Computed values

[r²SCAN+rVV10+SOC] CsTlBr2 (R-3m, rhombohedral): computed lowest direct bandgap = 3.457 eV
[r²SCAN0+SOC] SrNa2SiS3Se (Cm, monoclinic): computed lowest direct bandgap = 5.006 eV
[HSE06] CsRbGeBr4 (I4mm), +1% biaxial strain in the (110) plane: computed lowest direct bandgap = 1.715 eV
[r2SCAN] InAu2AsS4 (P1, triclinic), at a pressure of 4 GPa: computed lowest direct bandgap = 1.342 eV
[B1WC] AlAsO4 (aluminum arsenate) (F-43m, cubic): computed lowest direct bandgap = 5.899 eV
[DD-PBE0] CdHg2S2Se (C2): computed lowest direct bandgap = 1.853 eV
[HSE06] ordered GaP0.5Sb0.5 (Pmn21, orthorhombic): computed lowest direct bandgap = 0.599 eV
[ωB97X] Mg2OS (Pmmn, orthorhombic), at a pressure of 4 GPa: computed lowest direct bandgap = 9.428 eV
[rev-vdW-DF2] GaBNP (P3m1, trigonal): computed lowest direct bandgap = 0.469 eV
[HSE06] ZnSe (zinc selenide) (P3m1, trigonal): computed lowest direct bandgap = 2.357 eV [expt.: ZnSe (cubic, F-43m): band gap = 2.8 eV]
[r²SCANh] Al4P2AsSb (P3m1): computed lowest direct bandgap = 1.353 eV
[MS0] HgZn3SeTe3 (P3m1, trigonal) (remark: doubtful: the gap is so narrow that the bands may be crossed or inverted): computed lowest direct bandgap = 0.107 eV
[DD-r²SCANH] β′-molybdenum(VI) oxide (P21/c, monoclinic), under biaxial strain of -1% in the (001) plane: computed lowest direct bandgap = 3.020 eV [expt.: MoO3 (orthorhombic alpha-MoO3, Pnma): smallest direct gap = 3.2 eV (nanostructure, diffuse reflectance spectroscopy)]
[HSE06] chalcopyrite CuAlSe2 (I-42d), -2% biaxial strain in the (100) plane: computed lowest direct bandgap = 2.347 eV [expt.: unstrained CuAlSe2 (chalcopyrite, I-42d): band gap = 2.67 eV (298 K)]
[r²SCAN+rVV10] GeAs4STe6 (P-3m1, trigonal): computed lowest direct bandgap = 0.447 eV
[r2SCAN] CaZn2P2 (P-3m1), +1.5% uniaxial strain along [11-20]: computed lowest direct bandgap = 1.298 eV
[rSCAN] ScAuSe2 (P-3m1): computed lowest direct bandgap = 0.905 eV
[LDA] Al5PAs2Sb2 (Imm2, orthorhombic): computed lowest direct bandgap = 0.964 eV
[PBEsol] Ga6P2As3Sb (P-4m2, tetragonal): computed lowest direct bandgap = 0.441 eV
[RS-DDH] chalcopyrite CuBS2: computed lowest direct bandgap = 2.697 eV [expt.: band gap = 3.61 eV (powder, UV-Vis diffuse reflectance)]
[HSE06] In2Al2PAs3 (P3m1, trigonal), (10-10) biaxial strain, ε_∥ = +2.4%, ε_⊥ = 0: computed lowest direct bandgap = 1.112 eV, energy difference ΔE with respect to the unstrained lattice = 14.21 meV per atom, half-trace of the in-plane stress tensor (compression negative) = 3.616 GPa
[evGW0@r²SCAN] GaAl2N3 (Cmc21, orthorhombic): computed lowest direct bandgap = 5.474 eV [expt.: GaAl2N3 (alloy, P63mc): band gap = 4.87 eV (film, optical transmittance and reflectance)]
[DD-r²SCANH] Ga2AlPAs2 (I-4m2, tetragonal), (001) biaxial strain, ε_∥ = +1.6%, ε_⊥ = 0: computed lowest direct bandgap = 1.915 eV
[HSE06+D3(BJ)] In2Ga2STe3 (P3m1, trigonal), under biaxial strain of +3% in the (0001) plane: computed lowest direct bandgap = 0.529 eV, energy difference ΔE with respect to the unstrained lattice = 13.49 meV per atom, half-trace of the in-plane stress tensor (compression negative) = 2.478 GPa